| Crystal | Space group | System | Functional | Calculated band gap [eV] | expt. |
|---|---|---|---|---|---|
| TiNbB | #156 | on the lattice of TiNbC | vdW-DF-cx | 0.00 | - |
| rutile SnO2 | #136 | at 1.5 GPa | PBE0@PBE | 3.52 | SnO2 (P42/mnm): band gap = 3.7 eV (n-type) |
| ordered Mg2Sn0.75Ge0.25 | #221 | - | DFT-HSE06 | 0.39 | - |
| GaP | - | - | GW (G0W0@PBE) | 1.99 | band gap = 2.25 eV (p-type) |
| BAsO4 | I-4 | on the lattice of BPO4 | rev-vdW-DF2 | 4.22 | - |
| Na2O | #225 | - | DFT-HSE06 | 3.42 | - |
| InGa2P3 | #119 | - | HSE06@PBE | 2.02 | - |
| wurtzite ZnO | P63mc | at 8 GPa | HSE06@PBE | 2.69 | ZnO (P63mc) at ambient pressure: band gap = 3.2 eV (300 K) |
| ReSTe | F-43m | - | DFT-HSE06 | 0.60 | - |
| wurtzite ZnTe | #186 | - | DFT-HSE06 | 2.29 | ZnTe (P63mc): band gap = 2.3 eV (nanostructure, micro-photoluminescence of single nanowires at room temperature) |
| AlN | - | +1% biaxial strain in the (10-10) plane, other dimensions held | PBE+D3(BJ) | 4.21 | unstrained AlN (hexagonal, P63mc): band gap = 6.0 eV |
| Ga2AlAs3 | I-4m2 | +1.5% uniaxial strain along [100] | PBE0 | 2.15 | - |
| ordered Mg0.5Cd0.5S | #156 | - | HSE06@PBE | 2.97 | - |
| CaMg2N2 | P-3m1 | -2.4% biaxial strain in the (0001) plane, other dimensions held | GLLB-SC | 4.67 | unstrained CaMg2N2 (trigonal P-3m1): band gap = 3.2 eV (powder, 300 K, diffuse reflectance) |
| cubic SrF2 | - | - | HSE06+D3(BJ) | 9.14 | - |
| Al3PSb2 | I-4m2 | - | DFT (LDA) | 0.78 | - |
| AlBN2 | Cm | -1% biaxial strain in the (001) plane | rev-vdW-DF2 | 2.90 | - |
| Cs2TeI6 | Fm-3m | at 0.5 GPa | HSEsol | 1.85 | Cs2TeI6 (Fm-3m) at ambient pressure: band gap = 1.5 eV (powder, 300 K, UV-vis absorption) |
| sphalerite (ZnS) | - | +0.5% uniaxial strain along [111] | PBE+D3(BJ) | 2.15 | unstrained ZnS (β, zincblende, F-43m): band gap = 3.84 eV |
| marcasite-type RuAs2 | #58 | -1.5% biaxial strain in the (100) plane | GW (G0W0@PBEsol) | 0.78 | unstrained RuAs2 (Pnnm): optical gap = 0.8 eV (powder, 295 K, approximate, diffuse reflectance) |
| zincblende AlP | - | - | DFT-PBE | 1.59 | band gap = 2.43 eV |
| RbH | #225 | on the lattice of CsH | GW (G0W0@PBE) | 5.27 | unstrained RbH (Fm-3m): optical gap = 4.91 eV (at an unstated temperature, by optical transmission) |
| HfWTiC3 | P3m1 | - | revPBE | 0.00 | - |
| PtCu2Al | #225 | - | PW91 | 0.00 | - |
| Cd2SeTe | R3m | - | PBE0@PBE | 1.60 | - |
| AlBP2 | P-4m2 | +1% uniaxial strain along [100] | PBE0 | 2.12 | - |
| SrMg2Sb2 | #164 | -2% biaxial strain in the (0001) plane | HSE06@PBE | 1.53 | - |
| SnSi2 | I-4m2 | on the lattice of GeSi2 | AM05 | 0.00 | - |
| Zn3STe2 | #119 | - | PBE0@PBE | 2.73 | - |
| AgCuTi2 | P3m1 | on the lattice of AgCuAl2 | r2SCAN+SOC | 0.00 | - |
| ZnSe | - | at 1 GPa | GW (G0W0@PBE) | 2.46 | ZnSe (zincblende, F-43m) at ambient pressure: band gap = 2.7 eV (298 K) |
| BN | F-43m | at 8 GPa | DFT-HSE06 | 5.98 | BN (zincblende, F-43m) at ambient pressure: band gap = 6.4 eV (300 K) |